First-principles data

Within PBE, In4SbAs3 (space group P-43m) is found to have a mean atomic volume of 31.0 Å3/atom.
tetragonal Pb3ZrTi2O9 (space group P4mm) (+1.6% uniaxial strain along [001]) was studied in PBE, where its mean atomic volume equals 14.6 Å3/atom.
Within LDA, wurtzite ZnTe (space group P63mc) is found to have a mean atomic volume of 26.7 Å3/atom. Measurements on ZnTe (P63mc) find a volume of 27.59 Å³/atom (diffraction).
Within PBE, rhombohedral Hf4TiCN4 (space group R3m) is found to have a mean atomic volume of 11.5 Å3/atom.
Sc2GaAlN4 (space group P4/mmm) was studied in PET-OMat-S+D3(BJ) (machine-learned potential), where its mean atomic volume equals 10.2 Å3/atom.
rhombohedral ordered GeSb2Se1.5Te2.5 (space group R3m) (+2.25% biaxial strain in the (0001) plane) was studied in rev-vdW-DF2, where its mean atomic volume equals 29.7 Å3/atom.
Ba3Ti2SnO9 (space group Cmm2) (-1.2% uniaxial strain along [010]) was studied in rigid-ion Morse (force field) (remark: doubtful), where its mean atomic volume equals 13.1 Å3/atom.
Within PBEsol, monoclinic ordered Na0.5Li0.5VO3 (space group C2/c) is found to have a mean atomic volume of 13.5 Å3/atom. In experiments on it, the volume is 13.27 Å³/atom (diffraction).
Within PBE, monoclinic ordered ZnS0.25Se0.25Te0.5 (space group Pm) (at 1.5 GPa) is found to have a mean atomic volume of 24.7 Å3/atom.
Within PBE, orthorhombic ordered Ge0.5Si0.5O2 (space group Cmmm) (-0.75% biaxial strain in the (001) plane) is found to have a mean atomic volume of 8.8 Å3/atom.
Within EAM (force field), PtZr (space group Pm-3m) is found to have a mean atomic volume of 19.7 Å3/atom. Measurements on PtZr (Pm-3m) find a volume of 18.13 Å³/atom (diffraction).
rhombohedral ordered Rb0.5Li0.5TaO3 (space group R32) (at 20 GPa) was studied in PET-MAD-S 1.6 (machine-learned potential), where its mean atomic volume equals 11.1 Å3/atom.
rocksalt RbF (space group Fm-3m) was studied in PBE, where its mean atomic volume equals 23.6 Å3/atom. In the lab, it shows a volume of 22.43 Å³/atom (diffraction).
Within PET-MAD-S 1.6+D3(BJ) (machine-learned potential), alpha-CsCl (space group Pm-3m) is found to have a mean atomic volume of 34.7 Å3/atom. In the lab, it shows a volume of 34.84 Å³/atom (diffraction).
Within PBE+U, monoclinic MnSbPO5 (space group C2/m) is found to have a mean atomic volume of 12.6 Å3/atom.
monoclinic SnGe2Se3 (space group Cm) was studied in PBE, where its mean atomic volume equals 25.4 Å3/atom.